DFT results

pyrochlore LHO
functional: r2SCAN meta-GGA
calculated lowest direct bandgap: 4.84 eV

ErPS (space group Pnma)
functional: HSE06 hybrid DFT
remark: 4f levels left out
calculated lowest direct bandgap: 0.66 eV

Mg3ZnO4 (space group Cmmm)
functional: HSE06 hybrid DFT
calculated lowest direct bandgap: 5.34 eV

PtIrBrCl7 (space group C222)
functional: HSE06 hybrid DFT
calculated lowest direct bandgap: 2.37 eV

AcAsO3 (space group P21/m)
functional: r2SCAN meta-GGA
calculated lowest direct bandgap: 3.49 eV

silver tantalate (AgTaO3) (space group R-3c)
functional: HSE06 hybrid DFT
calculated lowest direct bandgap: 3.51 eV

K2MgBr4 (space group I4/mmm)
functional: HSE06 hybrid DFT
calculated lowest direct bandgap: 5.22 eV

scheelite-type yttrium vanadate
functional: HSE06 hybrid DFT
calculated lowest direct bandgap: 4.40 eV
measured: YVO4 (I41/amd): band gap 3.8 eV

TlScS2 (space group P63/mmc)
functional: HSE06 hybrid DFT
calculated lowest direct bandgap: 2.64 eV

PbThSi2O8 (space group I-4m2)
functional: HSE06 hybrid DFT
calculated lowest direct bandgap: 2.06 eV

Tl2Sn2S3 (space group C2/c)
functional: HSE06 hybrid DFT
calculated lowest direct bandgap: 1.37 eV

LaB2N3 (space group P6/mmm)
functional: HSE06+D3
calculated lowest direct bandgap: 1.16 eV
ρ: 3.66 g/cm^3
energy relative to competing phases: 451 meV atom⁻¹

Cu3NbTe2S2 (space group Cmm2)
functional: r2SCAN meta-GGA
calculated lowest direct bandgap: 1.62 eV

KLaSiS4 (space group P21)
functional: HSE06 hybrid DFT
calculated lowest direct bandgap: 3.69 eV

Ga2Te2Se (space group Imm2)
functional: HSE06+D3
calculated lowest direct bandgap: 1.89 eV
ρ: 5.63 g/cm^3
energy relative to competing phases: 15 meV atom⁻¹
measured: Ga2Te2Se (defect zincblende, vacancies without long-range order, F-43m): band gap 1.27 eV (optical transmission and reflectance)

HfGe2N4 (space group P-3m1)
functional: HSE06 hybrid DFT
calculated lowest direct bandgap: 2.68 eV

RbNaO (space group P4/nmm)
functional: HSE06 hybrid DFT
calculated lowest direct bandgap: 3.94 eV

anhydrite (CaSO4) (space group Cmcm)
functional: HSE06 hybrid DFT
calculated lowest direct bandgap: 8.60 eV

Tl2Cu2GeS4 (space group Ibam)
functional: HSE06+D3
calculated lowest direct bandgap: 1.87 eV
ρ: 6.57 g/cm^3
energy relative to competing phases: -10 meV atom⁻¹

tetragonal bismuth(III) oxyiodide (space group P4/nmm)
functional: r2SCAN+D4
calculated lowest direct bandgap: 2.22 eV
measured: smallest direct gap 1.94 eV (298 K, optical absorption)

AgIn5S8 (space group F-43m)
functional: HSE06 hybrid DFT
calculated lowest direct bandgap: 1.01 eV

Rb2PdTe2 (space group Immm)
functional: r2SCAN+rVV10
calculated lowest direct bandgap: 1.42 eV

alpha-zirconium nitride iodide
functional: HSE06 hybrid DFT
calculated lowest direct bandgap: 2.15 eV

BaPb(BO3)2 (space group R-3)
functional: HSE06+D3
calculated lowest direct bandgap: 4.38 eV
ρ: 5.76 g/cm^3
energy relative to competing phases: 4 meV atom⁻¹